{"formula": "orthorhombic Fe₂CsSbP", "sg": "Cmcm", "xc": "AM05", "density of states N(E) averaged over approximately E_F ± 0.4 eV [states/eV per atom]": 0.882, "degree of spin polarisation around E_F [%]": -53.02, "largest single-site spin moment (m_max) [μB]": 0.712}
{"formula": "monoclinic PbNiNa₂O₄", "sg": "P2/m", "case": "fluorine dopant on an oxygen site (next to 3 Na, 2 Ni and 1 Pb), 25% F doping", "xc": "HSE06", "remark": "doubtful", "calculated largest energy gap near the Fermi level [eV]": 1.119}
{"formula": "orthorhombic TlO₄Br", "sg": "Pnma", "case": "cadmium dopant on a thallium site, 1 in every 4 substituted", "xc": "HSE06", "calculated largest energy gap near the Fermi level [eV]": 1.968, "calculated gap between the highest occupied and lowest unoccupied levels [eV]": 0.000}
{"formula": "Ti2AlC MAX phase", "sg": "P63/mmc", "case": "Sc substituting for Ti, 6.25% Sc", "xc": "HSE06", "density of states N(E) averaged over approximately E_F ± 0.4 eV [states/eV per atom]": 0.280}
{"formula": "YSc2Pd3", "sg": "P4/mmm", "xc": "HSEsol", "density of states N(E) averaged over approximately E_F ± 0.2 eV [states/eV per atom]": 0.506}
{"formula": "HfZr3Co4Ni4In4", "sg": "P-43m", "xc": "PBEsol", "density of states N(E) averaged over approximately E_F ± 0.4 eV [states/eV per atom]": 0.812, "degree of spin polarisation around E_F [%]": -9.52, "largest single-site spin moment (m_max) [μB]": 0.590, "ΔH_mix relative to HfCoNiIn (F4̄3m) and ZrCoNiIn (F4̄3m) [meV atom⁻¹]": 0.128}
{"formula": "orthorhombic Cu₈La₄Ge₂SbP₅", "sg": "Fmm2", "xc": "HSE06", "ΔH_f [eV/atom]": -0.76}
{"formula": "orthorhombic WTaSe₃Te", "sg": "Imm2", "case": "neutral copper in an interstitial position, relative to the pure elements, supercell of 24 atoms", "xc": "LDA", "remark": "doubtful: it includes the strain energy of another functional's geometry", "formation energy [eV]": 0.25}
{"formula": "zirconium diiodide (ZrI₂)", "case": "chlorine dopant on an iodine site (site 1 of 2) in a sheet, 1 in every 24 substituted", "xc": "r²SCAN+D3(BJ)-ATM", "calculated largest energy gap near the Fermi level [eV]": 0.516, "calculated gap between the highest occupied and lowest unoccupied levels [eV]": 0.516}
{"formula": "orthorhombic BiMoO₄ (010)", "sg": "Pnc2", "case": "film 8.1 angstroms in thickness", "xc": "optB86b-vdW", "remark": "doubtful: it includes the strain energy of another functional's geometry", "surface energy σ [J/m²]": 0.55}
{"formula": "monoclinic Hf₅C₃Sn₂", "sg": "C2/m", "xc": "r2SCAN", "density of states N(E) averaged over approximately E_F ± 0.4 eV [states/eV per atom]": 0.261}
{"formula": "TbRh2Ge2", "sg": "I4/mmm", "xc": "MVS", "total magnetic moment per atom [μB per atom]": 1.25, "observed": "saturation moment per atom 1.76 μB (in a saturating field, 1.5 K, extraction magnetometry)"}
{"formula": "trigonal In₂Cu₂AgNi", "sg": "P3m1", "case": "gold dopant on a silver site, 1 in every 6 substituted", "xc": "r2SCAN", "density of states N(E) averaged over approximately E_F ± 0.4 eV [states/eV per atom]": 0.332}
{"formula": "cubic AlCr₄Te₈ (001)", "sg": "F4̄3m", "case": "film 16.6 angstroms in thickness", "xc": "r2SCAN", "mean nearest-neighbour distance [angstrom]": 2.660, "slab thickness between the outermost nuclei [angstrom]": 14.48, "minimum atomic pair distance r_min [angstrom]": 2.597}
{"formula": "Sr2CaAu2", "sg": "P4/mbm", "case": "(101) surface, 11.8 Å film", "xc": "PBEsol", "work function φ [eV]": 2.78}
{"formula": "cubic tantalum dihydride (TaH₂)", "sg": "Fm3̄m", "xc": "MACE-MPA-0 (machine-learned potential)", "ΔH_f [eV/atom]": -0.18}